Computed values

crystal; space group; system; theory; remark; result; experiment
PbLu₂I₂; R-3m; -; HISS; -; theoretical energy band gap 0.54 eV; -
Al₃BN₂P₂; P-4m2; at 4 GPa; PBEsol; without LO-TO splitting; maximum zone-center phonon frequency (no LO-TO splitting) 733 cm-1; -
In₃Hg₃As₂PSe₃; Cm; +4.5% biaxial strain in the (010) plane; HISS+SOC; -; cell volume per atom 29.3 Å3/atom; -
CdPbSTe; R3m; -; PBEsol; doubtful; "average electronic part of the relative permittivity 9.432; average lattice thermal conductivity at 300 K 1.316 W/(m·K); in-plane (⊥ c) lattice thermal conductivity at 300 K 1.406 W/(m·K); κ_L,c(300 K) 1.134 W/(m·K); directionally averaged lattice thermal conductivity at 300 K without isotope scattering 1.319 W/(m·K); direction-averaged n(0) 3.071"; -
AuSr₂Sb; Amm2; -; LDA; -; Debye temperature from elastic constants 199.1 K; -
RbSbCl₃F; P1; -; PBEsol; -; cell volume per atom 30.5 Å3/atom; -
SnCa₂GeTe₄; P2/m; -; GLLB-SC; -; hole effective mass (harmonic mean over directions) 0.483 mₑ; -
Sn₂Zn₃SiP₆; C2; -; r²SCAN+rVV10; -; average electron effective mass 0.19 mₑ; -
Ag₅BrI₄; I4/mmm; -; GFN1-xTB (tight binding); -; cell volume per atom 28.2 Å3/atom; -
Ga₂Pd₂YLa; P-3m1; -; HSE06; -; density of electronic states g(E) within roughly 0.2 eV on either side of the Fermi level 0.631 states/eV per atom; -
BeMgSi₂As₄; I-4; -; PET-OMAD-S (machine-learned potential); -; bulk elastic modulus 69 GPa; -
Al₃In₄As₂P₅; R3m; -; r2SCAN; -; theoretical smallest direct gap 1.135 eV; -
AgBa₂LiAs₂; P-6m2; -; mBJ; -; hole effective mass (harmonic mean over directions) 0.183 mₑ; -
Al₃PAs₂; P3m1; +1.6% biaxial strain in the (0001) plane; LDA; -; cell volume per atom 22.1 Å3/atom; -
ZrTiF4; Pm; -; HSE06+D3; -; "D_calc 4.664 g/cm³; avg. NN distance r_NN 2.132 Å; average distance d_avg from Ti to the 6 nearest atoms 2.123 Å; average distance d_avg from Zr to the 6 nearest atoms 2.190 Å"; -
MgCaSi; P4/nmm; -; r2SCAN; -; theoretical smallest direct gap 0.264 eV; MgCaSi (Pnma): band gap 0.26 eV (photoemission)
Mn₅Ge; Cmmm; -; PET-OMat-S (machine-learned potential); -; cell volume per atom 11.7 Å3/atom; -
Hg2Zn3Se4Te; R3m; -1% biaxial strain in the (0001) plane; r2SCAN; without LO-TO splitting; maximum zone-center phonon frequency (no LO-TO splitting) 232 cm-1; -
SnGaO₃; P-31m; -; r2SCAN; -; average electron effective mass 0.24 mₑ; -
PdHfSc₂; P4/mmm; -; PET-OMat-S (machine-learned potential); -; bulk elastic modulus 82 GPa; -
Ga₂Ag₂SeTe₃; C2; -; HSE06; -; heat of formation -0.44 eV atom⁻¹; -
Ag2CaSnCl6; R3; -; r2SCAN; without LO-TO splitting; maximum zone-center phonon frequency (no LO-TO splitting) 230 cm-1; -
ZrPd2Zn; P63/mmc; -; PET-OMAD-S (machine-learned potential); without LO-TO splitting; maximum zone-center phonon frequency (no LO-TO splitting) 220 cm-1; -
W₂Mo₂Se₇S; Cm; -1.5% uniaxial strain along [001]; r²SCAN+D3(BJ); without LO-TO splitting; maximum zone-center phonon frequency (no LO-TO splitting) 415 cm-1; -
LaNa₂KI₆; R3; +1.5% biaxial strain in the (0001) plane, other dimensions held; HSE06; -; theoretical energy band gap 4.58 eV; -
Cd6SeTe5; P-4m2; on the lattice of Hg6SeTe5; HSE06; -; theoretical smallest direct gap 1.492 eV; -
K₂Rb₂SeS; Pmn2₁; -; r2SCAN; -; cell volume per atom 34.3 Å3/atom; -
BiMgO₃; R-3; -2% biaxial strain in the (10-10) plane; LDA; -; cell volume per atom 13.1 Å3/atom; -
L21 AlCo₂Ta; -; -; SevenNet-0 (machine-learned potential); -; min. optical phonon freq. at Γ (imag. as negative) 57.25 cm-1; -
Cd₄SSe₃; R-3m; -; PET-OMat-S (machine-learned potential); without LO-TO splitting; maximum zone-center phonon frequency (no LO-TO splitting) 208 cm-1; -
GeSi₃; I-42d; -1.5% uniaxial strain along [100]; MACE-MPA-0 (machine-learned potential); without LO-TO splitting; maximum zone-center phonon frequency (no LO-TO splitting) 406 cm-1; Si0.75Ge0.25 (diamond-type random alloy, Fd-3m): highest zone-centre phonon 502 cm⁻¹ (film, 300 K, Raman scattering)
SnCrO₂; P6₃/mmc; -0.75% biaxial strain in the (11-20) plane; PET-OMat-S (machine-learned potential); -; cell volume per atom 13.8 Å3/atom; -